DFT results

## In3AsSSe2(100) surface in Pmn2_1, 6.2 Å thick film
HISS results
IP: 6.50 eV

## NiY2Ge(010) surface in P2_1/m, 4.1 Å thick film
DFT-HSE06 results
remark: doubtful: this k-mesh is coarse for a metal
IP: 3.02 eV

## AlIn4N2As3(11-20) surface in R3m, 7.8 Å thick film
BEEF-vdW results
IP: 5.22 eV

## InScS2(11-20) surface in P6_3/mmc, 5.5 Å thick film
HSEsol results
IP: 4.69 eV

## BaSI(010) surface in C2/m, 6.4 Å thick film
DFT-PBEsol results
IP: 4.53 eV

## Cd2P3I in C2/c, (010) surface, 13.9 Å film
DFT-PBEsol results
IP: 4.55 eV

## anti-K2NiF4-type K4OBr2(100) surface, 7.7 Å thick film
DFT-PBEsol results
IP: 2.60 eV

## Ag2SiSe3(010) surface in P2_1/c, 6.9 Å thick film
N12 results
IP: 5.21 eV

## In2ScYN4(110) surface in P4mm, 9.4 Å thick film
DFT (LDA) results
IP: 4.26 eV

## GeS in P63mc, sheet, 1 layer
DFT (LDA) results
remark: doubtful
IP: 6.59 eV
observed: GeS (orthorhombic (GeS-type, Pnma)): ionisation energy = 5.7 eV (photoemission)

## Sr2CeO4 in Pbam, (100) surface, 15.2 Å film
DFT-r2SCAN results
IP: 5.18 eV

## AgCu2PSe4 in I-42m, (100) surface, 14.3 Å film
DFT-r2SCAN results
IP: 5.44 eV

## CuMgNaF6(11-20) surface in P312, 7.7 Å thick film
DFT-HSE06 results
remark: doubtful: the run may have ended in a false, metastable or unconverged electronic or spin state
IP: 9.74 eV

## CdI2, sheet
DFT (LDA) results
IP: 6.39 eV

## Li2TeS3(001) surface in P2_1/c, 7.7 Å thick film
N12-SX results
IP: 5.95 eV

## Cd2PbSeTe2(010) surface in Cm, 9.0 Å thick film
DFT-PBEsol results
IP: 4.97 eV

## SnGe2 in I-4m2, (100) surface, 8.4 Å film, hydrogen-capped
DFT (LDA) results
IP: 4.49 eV

## In3SeF7 in P3m1, 2D slab, 2 layers thick
rVV10 results
remark: doubtful
IP: 7.05 eV

## Pb3S2Se(100) surface in Immm, 8.4 Å thick film
DFT-PBEsol results
IP: 4.63 eV

## Zn3Mg2SSe4(010) surface in Imm2, 8.1 Å thick film
DFT-HSE06 results
IP: 6.52 eV

## elemental silicon (Si) in P2_1/m, (010) face, d_slab = 9.6 Å, hydrogen termination
DFT-PBEsol results
IP: 4.97 eV

## CaBa2S3(100) surface in Immm, 8.6 Å thick film
DFT (LDA) results
IP: 3.72 eV

## MgK2GeSe4, thin film exposing the (100) face, thickness: approx. 12 Å, indexing: ordered cell, substitution: Te for outermost Se
DFT-PBEsol results
IP: 5.70 eV

## InCuAg2S4(100) surface in I-4, 5.6 Å thick film
DFT-PBEsol results
IP: 5.43 eV